Calculated properties

In3AlP3As (Aem2), +0.5% uniaxial strain along [010] | SevenNet-0 (machine-learned potential) | volume: 26 Å³ per atom
Mg5O6Zn (No. 12), (001) biaxial strain, ε = +2% | SevenNet-0 (machine-learned potential) | energy relative to the unstrained cell: 7.181 meV/atom | mean in-plane stress, positive in tension: 5.835 GPa
HfZr3O8 (Pmm2) | HSE06@PBE | theoretical band gap: 6.2 eV
LaYGa2O6 (I-42m) | DFT-PBEsol | mean electron effective mass: 0.77 electron masses
baddeleyite-type O2Ti | DFT-PBEsol | formation energy: -3.1 eV per atom [measured: O2Ti (tetragonal (γ)): formation enthalpy -944 kJ/mol (298 K)]
KRbSeBr6 (P4/nmm) | DFT-PBE | formation energy: -1.0 eV per atom
θ-Ni2Si (No. 194), at 5 GPa | DFT-PBEsol | volume: 10 Å³ per atom [measured: Ni2Si (P63/mmc) at ambient pressure: volume 10.22 Å³/atom (diffraction)]
InN3Sc2 (No. 164), (0001) biaxial strain, ε = +2.4% | PET-MAD-S 1.6 (machine-learned potential) | lowest optical phonon at the zone centre (negative if imaginary): 127.0 cm⁻¹
MnIr6Ni5 (P4/mmm) | DFT-PBE | density: 16.25 g/cm³ | mean distance to the nearest neighbour: 2.597 Å | lattice constant a: 2.666 Å | lattice constant c: 21.59 Å | mean distance from the Ir site to its 12 nearest neighbours: 2.626 Å
Sr2HfRuO6 (C2/m), +1.5% biaxial strain in the (001) plane | MACE-MPA-0 (machine-learned potential) | energy relative to the unstrained cell: 4.221 meV/atom | mean in-plane stress, positive in tension: 3.396 GPa
NbS4W, 2D form, +1.6% in-plane biaxial strain | DFT (r2SCAN) | work function: 6.1 eV
NiFe (P4mm), started as Cmm2 | DFT-PBE | volume: 11 Å³ per atom [measured: NiFe (P4/mmm): volume 11.49 Å³/atom (diffraction)]
BrPPbSr, 2D form | PBE0@PBE (remark: doubtful) | ionization potential: 6.8 eV
Ag (No. 166), at 4 GPa | SCC-DFTB (tight binding) | density of states within about 0.2 eV of the Fermi level: 0.341 states/eV per atom | mean Fermi velocity: 11.05 10⁵ m/s
Cu2GaO4Sc (No. 149) | DFT-PBEsol | energy relative to the P-3m1 order: 6.176 meV/atom | hole mass (harmonic mean over directions): 2.610 m_e
Ag2BrCl2Li (No. 156), (0001) biaxial strain, ε = +3% | DFT-PBE | energy relative to the unstrained cell: 3.923 meV/atom | mean in-plane stress, positive in tension: 0.903 GPa
Ge2O6PbSr (No. 123) | LAK | theoretical smallest direct gap: 1.079 eV
Cd2F6Hg (No. 71), (100) biaxial strain, ε = +2% | SevenNet-l3i5 (machine-learned potential) | volume: 14 Å³ per atom
BC2N (P2221), -1% uniaxial strain along [001] | DFT-PBEsol | static dielectric constant: 7
Hf3S8Ti (No. 25) | DFT-PBE (remark: doubtful) | mean electron effective mass: 2.18 electron masses
KLiPdBr4 (Pmmm) | DFT-PBE | lowest optical phonon at the zone centre (negative if imaginary): -147.1 cm⁻¹
GeSi9TaW4 (No. 107), (001) biaxial strain, ε = +1% | DFT-PBE | lattice constant a: 3.282 Å | lattice constant c: 39.78 Å | density: 9.624 g/cm³ | mean distance to the nearest neighbour: 2.622 Å | shortest distance from Ta to its first shell of neighbours: 2.683 Å | longest distance from Ta to its first shell of neighbours: 2.694 Å
BaGa2H2 (No. 164), uniaxial [0001] strain of +3%, laterally clamped | DFT (r2SCAN) (remark: without LO-TO splitting) | highest zone-center phonon frequency: 1462 cm⁻¹
Al3V (No. 139), at the lattice parameters of NbAl3 | PW91 | density of states within about 0.2 eV of the Fermi level: 0.233 states/eV per atom | mean Fermi velocity: 2.030 10⁵ m/s
HfZr (No. 166), at 3 GPa | DFT-PBE | volume: 22 Å³ per atom
2H-SeZn | rSCAN (remark: doubtful: it includes the strain energy of another functional's geometry) | formation energy: -0.8 eV per atom [measured: SeZn (F-43m): formation enthalpy -170 kJ/mol, or -0.881 eV per atom (give or take 0.022, at room temperature, by oxide-melt solution calorimetry)]
MgO3Ti (No. 12), (001) biaxial strain, ε = +3% | DFT (r2SCAN) | volume: 11 Å³ per atom [measured: unstrained MgO3Ti (R-3): volume 10.25 Å³/atom (diffraction)]
AsInNSb (No. 156) | DFT-PBEsol | shear modulus (Hill average): 20.41 GPa | Young's modulus (Hill average): 55.98 GPa | elastic constant C11: 99.93 GPa | elastic constant C12: 78.70 GPa | elastic constant C13: 39.28 GPa | elastic constant C33: 137.3 GPa
NbO10Ta2V (No. 6), (001) biaxial strain, ε = -2.4% | DFT (r2SCAN) (remark: doubtful) | mean electron effective mass: 2.28 electron masses
Bi4Se3Te (No. 166) | GFN1-xTB (tight binding) | volume: 26 Å³ per atom
S4SnZr, 2D form | DFT (r2SCAN) | theoretical band gap: 0.6 eV
CaGe2 (I4/mmm) | DFT (LDA) (remark: doubtful: it includes the strain energy of another functional's geometry) | energy relative to the P63mc structure: 175.1 meV/atom